{"compound": "tephroite (Mn2SiO4)", "method": "BLYP", "lattice constant a [Å]": 10.780, "lattice constant b [Å]": 6.339, "lattice constant c [Å]": 4.974, "observed": "a = 10.599, b = 6.253, c = 4.901 Å (neutron powder diffraction, on the paper's own axes)"}
{"compound": "CrB-type ZrPt", "method": "SCAN", "lattice constant a [Å]": 3.455, "lattice constant b [Å]": 10.316, "lattice constant c [Å]": 4.241}
{"compound": "B2 NiAl", "method": "r2SCAN+D3", "lattice constant a [Å]": 2.848, "observed": "a = 2.887 Å (298 K)"}
{"compound": "LiBaB9O15", "space_group": "No. 167", "method": "r2SCAN0", "lattice constant a [Å]": 10.964, "lattice constant c [Å]": 16.993, "observed": "a = 10.982, c = 17.067 Å (diffraction)"}